| formula | space group | case | theory | result | observed |
|---|---|---|---|---|---|
| Ti4CN3 | Pm-3m | under uniaxial strain of +0.5% in the [110] direction | PBEsol | density 5.392 g/cm^3; mean nearest-neighbour (NN) spacing 2.110 Å; shortest bond length from C to its first coordination sphere 2.110 Å; longest C bond length in the first coordination shell 2.116 Å; strain averaged over the two transverse directions -0.110 % | - |
| MoGe | P213 | +1% isotropic strain within the (001) plane | PBE | density 8.832 g/cm^3; mean nearest-neighbour (NN) spacing 2.516 Å; shortest bond length from Ge to its first coordination sphere 2.516 Å; longest Ge bond length in the first coordination shell 3.118 Å; εzz (z normal to the (001) plane) -0.606 % | - |
| ZnTlAlO4 | R3m | - | PBE | B0 148 GPa | - |
| BaPbZr2O6 | Cm | -0.75% isotropic strain within the (100) plane | PBEsol | a-axis length 5.986 Å; unit-cell edge length b 5.837 Å; lattice parameter c 8.266 Å; density 7.163 g/cm^3; mean nearest-neighbour (NN) spacing 2.155 Å; shortest bond length from Zr to its first coordination sphere 2.035 Å | - |
| CuCoNi2 | R-3m | - | PET-OMat-S (machine-learned potential) | volume per atom 11 Å³ per atom | - |
| InGaMgO4 | R3m | +1.5% isotropic strain within the (0001) plane | PBEsol | a-axis length 3.395 Å; lattice parameter c 24.95 Å; density 5.455 g/cm^3; mean nearest-neighbour (NN) spacing 1.990 Å; shortest bond length from In to its first coordination sphere 2.202 Å; longest In bond length in the first coordination shell 2.230 Å | - |
| cubic calcium titanium oxide | Pm-3m | - | LDA | Voigt–Reuss–Hill shear modulus 117.2 GPa; Hill Young's modulus EH 295.2 GPa; elastic modulus C11 401.4 GPa; elastic modulus C12 106.8 GPa; elastic modulus C44 100.5 GPa | CaTiO3 (perovskite, Pnma): shear modulus = 104 GPa |
| Fe7Co6Ni | P2/m | +1% isotropic strain within the (001) plane | revPBE | density of states within about 0.4 eV of the Fermi energy 0.752 states/eV per atom; spin polarization P close to the Fermi level -62.11 %; largest atomic spin magnetic moment 2.812 μ_B | - |
| In2GaAl3P2N4 | P1 | +3.6% isotropic strain within the (001) plane | PBE | theoretical minimum direct band gap 0.899 eV | - |
| InAl2P3 | P3m1 | -3.6% isotropic strain within the (0001) plane | PBE | volume per atom 22 Å³ per atom | - |
| BaSrTi2O6 | P4/mmm | - | AM05 | theoretical minimum direct band gap 2.010 eV | BaSrTi2O6 (alloy, Pm-3m): smallest direct gap = 3.96 eV (film, optical transmittance) |
| BaCd2PAs | P4mm | in the unit cell of BaCa2PAs | PBE | B0 12 GPa | - |
| Na2TlIn | F-43m | - | PBE | density of states within about 0.2 eV of the Fermi energy 0.324 states/eV per atom; Fermi-surface average of vF 6.988 10⁵ m/s; Voigt–Reuss–Hill shear modulus 6.83 GPa; Hill Young's modulus EH 18.38 GPa; elastic modulus C11 22.46 GPa; elastic modulus C12 18.55 GPa | - |
| L12 Ni3Ge | - | in the unit cell of Ni3Mn | PBEsol | theoretical energy gap 0.0 eV | - |
| Li2TaNbO6 | R3 | under an applied pressure of 6 GPa | PBEsol | a-axis length 5.131 Å; lattice parameter c 13.67 Å; density 6.133 g/cm^3; mean nearest-neighbour (NN) spacing 1.925 Å; shortest bond length from Ta to its first coordination sphere 1.898 Å; longest Ta bond length in the first coordination shell 2.079 Å | - |
| Ti7CN6 | R-3m | uniaxially strained by +2.4% along [0001], zero transverse strain | PBE | mean nearest-neighbour (NN) spacing 2.142 Å; shortest bond length from N to its first coordination sphere 2.139 Å; longest N bond length in the first coordination shell 2.178 Å | - |
| Mg3Zn2CdS3Se3 | P31m | under uniaxial strain of +1.2% in the [0001] direction | PBEsol | frequency of the lowest Γ-point optical mode (negative values denote imaginary frequencies) 61.56 1/cm; average ε∞ 5.587; orientationally averaged refractive index in the long-wavelength limit 2.364 | - |
| ferroelectric lithium tantalate | - | relaxed from R3c | PBE | density 7.225 g/cm^3; mean nearest-neighbour (NN) spacing 1.956 Å; a-axis length 5.193 Å; lattice parameter c 13.93 Å; shortest interatomic distance involving Ta 1.929 Å | density = 7.45 g/cm³ (3m, single crystal), a = 5.159, c = 13.76 Å (rhombohedral) |
| TiPdNi2Si4 | Pm | -2% biaxial strain in the (001) plane | PET-OMat-S (machine-learned potential) | strain energy Es 5.824 meV atom⁻¹; average in-plane stress (tensile positive) -3.219 GPa | - |
| B2 CoFe | Pm-3m | - | PBE | largest atomic spin magnetic moment 2.780 μ_B; Poisson's ratio (Voigt–Reuss–Hill average) 0.292; longitudinal wave velocity of the polycrystalline aggregate 6.128 km s⁻¹; shear sound speed (polycrystalline) 3.319 km s⁻¹; θD from elastic constants 488.9 K | ordered moment = 3 μB (CuZn type, for Fe, ordered state) |
| Pb4SeTe3 | R-3m | +2.4% biaxial strain in the (0001) plane, other dimensions held | PBEsol | theoretical energy gap 0.5 eV | - |
| Si5CGe4 | R3m | +1% uniaxial strain along [0001] | PBEsol | theoretical energy gap 0.0 eV | - |
| Ge2Bi2Te5 | R3m | - | rev-vdW-DF2 | a-axis length 4.288 Å; lattice parameter c 53.96 Å; density 6.966 g/cm^3; mean nearest-neighbour (NN) spacing 2.989 Å; shortest bond length from Te to its first coordination sphere 2.847 Å; longest Te bond length in the first coordination shell 3.289 Å | Ge2Bi2Te5 (trigonal, P-3m1): density = 7.17 g/cm³ (293 K, calculated from lattice parameters) |
| CdZn5O6 | P3m1 | +1% biaxial strain parallel to (0001), zero out-of-plane strain | MACE-MPA-0 (machine-learned potential) | strain energy Es 2.057 meV atom⁻¹; average in-plane stress (tensile positive) 2.462 GPa | - |